crystal & space group & case & experiment & theory & remark & result \\
\hline
CdZn$_2$In$_2$O$_6$ (cadmium zinc indium oxide) & R3m, No. 160 & - & - & HSE06+D3(BJ) & - & calculated width of the largest electronic gap close to E$_F$ 1.898 eV; calculated energy gap between occupied and unoccupied states 1.898 eV \\
stannite Cu$_2$ZnSnS$_4$ & - & Al at the Sn position ($\mathrm{Al_{Sn}}$), substituted fraction x = 1/4 & - & r²SCAN & - & calculated width of the largest electronic gap close to E$_F$ 0.583 eV; calculated energy gap between occupied and unoccupied states 0.000 eV \\
Ga$_5$AlN$_6$ (gallium aluminum nitride) & Cm, No. 8 & neutral Al antisite on the Ga site ($\mathrm{Al_{Ga}}$) (site 3 of 5), 24-atom simulation cell & - & PBE+D3(BJ) & - & calculated width of the largest electronic gap close to E$_F$ 2.413 eV; calculated energy gap between occupied and unoccupied states 2.413 eV \\
YAlO$_3$ (yttrium aluminum oxide) & R32, No. 155 & - & - & HSE06@PBE & - & calculated width of the largest electronic gap close to E$_F$ 5.994 eV; calculated energy gap between occupied and unoccupied states 5.994 eV \\
InPS$_4$ & C2, No. 5 & As at the P position ($\mathrm{As_{P}}$), +0.75% biaxial strain in the (100) plane, 1/5 doping & undoped InPS4 (I-4): band gap 3.44 eV & HSE06@PBE & - & calculated width of the largest electronic gap close to E$_F$ 3.134 eV; calculated energy gap between occupied and unoccupied states 3.134 eV \\
ordered Zr$_{0.5}$Ti$_{0.5}$O$_2$ & P2/c, No. 13 & - & Zr0.5Ti0.5O2 (alloy, Pbcn): band gap 3.65 eV (diffuse reflectance at room temperature) & HSE & - & calculated width of the largest electronic gap close to E$_F$ 4.439 eV; calculated energy gap between occupied and unoccupied states 4.439 eV \\
YSc$_5$N$_6$ (yttrium scandium nitride) & P2/m, No. 10 & neutral missing N atom ($\mathrm{v_{N}}$) (site 1 of 4), 24-atom simulation cell & - & PW91 & - & calculated width of the largest electronic gap close to E$_F$ 0.407 eV; calculated energy gap between occupied and unoccupied states 0.000 eV \\
H$_2$NiO$_2$ & P$\bar{3}$m1, No. 164 & N at the O position ($\mathrm{N_{O}}$), doped with 16.7% nitrogen and biaxially strained by +0.75% in the (0001) plane & H2NiO2 (P-3m1): optical gap 3.7 eV (approximate, p-type, discharged electrode material, optical absorption) & rev-vdW-DF2 & - & calculated width of the largest electronic gap close to E$_F$ 0.628 eV; calculated energy gap between occupied and unoccupied states 0.000 eV \\
ordered Ge$_{0.25}$Si$_{0.75}$O$_2$ & Cmmm, No. 65 & N at the O position ($\mathrm{N_{O}}$) (site 3 of 3), 6.25% N doping & - & HSE06@PBE & doubtful & calculated width of the largest electronic gap close to E$_F$ 2.951 eV \\
InN (indium nitride) & F$\bar{4}$3m, No. 216 & - & band gap 0.61 eV (zincblende, direct) & TASK & - & calculated width of the largest electronic gap close to E$_F$ 0.260 eV; calculated energy gap between occupied and unoccupied states 0.260 eV \\
TiSnS$_3$Se & P3m1, No. 156 & neutral Se antisite on the Ti site ($\mathrm{Se_{Ti}}$), 24-atom simulation cell & - & HSE & - & calculated width of the largest electronic gap close to E$_F$ 0.933 eV; calculated energy gap between occupied and unoccupied states 0.933 eV \\
Y$_3$C$_2$I & P$\bar{3}$m1, No. 164 & - & - & GGA-PBEsol & - & calculated width of the largest electronic gap close to E$_F$ 0.286 eV; calculated energy gap between occupied and unoccupied states 0.286 eV \\
HfSnS$_4$ (hafnium tin sulfide) & P3m1, No. 156 & - & - & r2SCAN+D3(BJ) & - & calculated width of the largest electronic gap close to E$_F$ 1.506 eV; calculated energy gap between occupied and unoccupied states 1.506 eV \\
ordered Sc$_{0.5}$Al$_{0.5}$N & P3m1, No. 156 & O at the N position ($\mathrm{O_{N}}$) (next to 3 Al and 1 Sc), substituted fraction x = 1/18 & - & GGA-PBE & - & calculated width of the largest electronic gap close to E$_F$ 2.642 eV; calculated energy gap between occupied and unoccupied states 0.000 eV \\
Zr$_3$SiO$_8$ & P$\bar{4}$3m, No. 215 & Hf at the Si position ($\mathrm{Hf_{Si}}$), substituted fraction x = 1/4 & - & HSE06@PBE & - & calculated width of the largest electronic gap close to E$_F$ 6.032 eV; calculated energy gap between occupied and unoccupied states 6.032 eV \\
ordered GaSe$_{0.5}$S$_{0.5}$ & P$\bar{6}$m2, No. 187 & neutral S antisite on the Se site ($\mathrm{S_{Se}}$), 72-atom simulation cell & - & PBE0 & - & calculated width of the largest electronic gap close to E$_F$ 2.637 eV; calculated energy gap between occupied and unoccupied states 2.637 eV \\
Al₂GaInSe₆ & P1, #1 & neutral selenium vacancy (site 5 of 6), supercell size: 30 atoms & - & GGA-PBE & - & calculated width of the largest electronic gap close to E$_F$ 0.814 eV; calculated energy gap between occupied and unoccupied states 0.814 eV \\
Ta$_2$O$_5$ (tantalum oxide) & Cmmm, No. 65 & - & Ta2O5 (phase not stated): band gap 4.0 eV (n-type) & GGA-PBE & - & calculated width of the largest electronic gap close to E$_F$ 2.125 eV; calculated energy gap between occupied and unoccupied states 2.125 eV \\
SnSi$_5$C$_6$ & P3m1, No. 156 & Ga at the Si position ($\mathrm{Ga_{Si}}$) (site 1 of 5), substituted fraction x = 1/15 & - & HSE & - & calculated width of the largest electronic gap close to E$_F$ 1.725 eV; calculated energy gap between occupied and unoccupied states 0.000 eV \\
GaSe (gallium selenide) & - & neutral missing Ga atom ($\mathrm{v_{Ga}}$) in a sheet, 36-atom simulation cell & - & GGA-PBEsol & - & calculated width of the largest electronic gap close to E$_F$ 1.054 eV; calculated energy gap between occupied and unoccupied states 0.000 eV \\
GeS2 & C2/m & Al substituting for Ge, 1 in 12 & undoped GeS2 (phase not stated): band gap 3.4 eV & r2SCAN+D3(BJ) & - & calculated width of the largest electronic gap close to E$_F$ 2.128 eV; calculated energy gap between occupied and unoccupied states 0.041 eV \\
Al₂GaInO₆ & No. 8 & - & - & PBE+D3(BJ) & - & calculated width of the largest electronic gap close to E$_F$ 2.228 eV; calculated energy gap between occupied and unoccupied states 2.228 eV \\
beta-Si$_3$N$_4$ & - & O at the N position ($\mathrm{O_{N}}$) (site 2 of 2), substituted fraction x = 1/16 & undoped Si3N4 (amorphous): band gap 5.0 eV (298 K) & PBE+D3 & - & calculated width of the largest electronic gap close to E$_F$ 3.648 eV; calculated energy gap between occupied and unoccupied states 0.000 eV \\
triclinic KIO$_3$ & - & - & optical gap 4.02 eV (single crystal, 298 K, optical absorption edge) & GGA-PBEsol & - & calculated width of the largest electronic gap close to E$_F$ 2.741 eV; calculated energy gap between occupied and unoccupied states 2.741 eV \\